Calculated properties

Task: estimate the LAK result for Ca3Fe2Si3O12 in Ia-3d.
Answer: K_0 151 GPa
When Ca3Fe2Si3O12 (Ia-3d) is measured, the bulk modulus is 159 GPa (garnet, 300 K, natural sample, K' fixed at 4, high-pressure compression).

Q: What does r2SCANh give for szomolnokite (FeSO₄·H₂O)?
A: The elastic stiffness constant C33 is 69.1 GPa, the elastic stiffness constant C44 is 24.2 GPa and the elastic stiffness constant C66 is 30.4 GPa.

Task: estimate the r2SCAN meta-GGA result for antifluorite potassium telluride.
Answer: mean atomic volume 46 Å3/atom
Measurements on it find a volume of 45.15 Å³/atom (diffraction).

Task: estimate the B3LYP result for BaTm₂CuO₅ in Pnma, orthorhombic (remark: in its own antiferromagnetic order; 4f moments left out).
Answer: net magnetization 0.0 μ_B/atom

Task: estimate the BLYP result for Al2SiO4(OH)2 in Pnma.
Answer: mean atomic volume 9 Å3/atom

Q: What does G0W0 from r2SCAN, plus r2SCAN's shift by spin-orbit coupling give for Ba₄B₁₁O₂₀F in Cmc2₁, orthorhombic (at the r2SCAN geometry)?
A: The calculated E_g (direct) is 8.02 eV.

Task: estimate the r2SCAN meta-GGA result for FeAl in Pm-3m.
Answer: ΔH_f -0.2 eV per atom
As measured, it has a formation enthalpy of -50 kJ/mol, or -0.26 eV/atom (thermochemical measurement).

Q: What does HSE06+D3 give for P₂Se₅ (phosphorus pentaselenide) in P2₁/c, monoclinic?
A: The mean atomic volume is 25 Å3/atom.
Experimentally, it has a volume of 26.97 Å³/atom (295 K, diffraction).

Task: estimate the revPBE+D3 result for Pb₅S₂I₆ in C2/m, monoclinic.
Answer: calculated energy gap 1.8 eV
Measurements on it find an optical gap of 2.0 eV (single crystal, 298 K, approximate value, reflectance).

Q: What does BEEF-vdW give for HfRh₃ in Pm3̄m, cubic?
A: The ΔH_f is -0.7 eV per atom.

Q: What does MS2 give for perovskite potassium trifluorozincate in Pm3̄m, cubic?
A: The ΔH_f is -2.5 eV per atom.

Task: estimate the vdW-DF-cx result for UO (uranium monoxide) in Fm3̄m, cubic.
Answer: spin magnetic moment of U 1.49 μB